At the HSE06 hybrid DFT level, SrHfO3 (space group Pnma) shows a calculated smallest direct band-gap energy E<sub>g</sub>,dir of 5.85 eV. Measurements on SrHfO3 (Pnma) find a band gap of 6.1 eV (film, spectroscopic ellipsometry).
At the r2SCAN meta-GGA level, AlMgTh (space group I4/mmm) (without spin polarization) shows a density of 6.21 g/cm³, a cohesive energy per atom of 3.97 eV/atom and an electronic DOS g(E<sub>F</sub>) of 0.744 per eV per atom.
According to r2SCAN meta-GGA, CaMg<sub>8</sub>O<sub>9</sub> (space group Immm) has a volume per atom of 9.8 Å3/atom.
According to HSE06 hybrid DFT, BeLiP (space group P4/nmm) has a magnetic moment per atom of 0.00 μB/atom.